Benchmark for C6H6N4O2 (P-1)

Volume. Calculations give 9.085 Å³/atom with rVV10, 8.88 Å³/atom with r2SCAN+rVV10, 9.066 Å³/atom with r2SCAN+D3(BJ)-ATM, 9.322 Å³/atom with SevenNet-0+D3(BJ) (machine-learned potential), 9.207 Å³/atom with HSE06+D3, 9.224 Å³/atom with PET-OMat-S+D3(BJ) (machine-learned potential), 8.8 Å³/atom with PET-OMAD-S+D3(BJ) (machine-learned potential) and 8.977 Å³/atom with r2SCAN+D3(BJ). In the lab it is 9.31 Å³/atom (153 K, diffraction).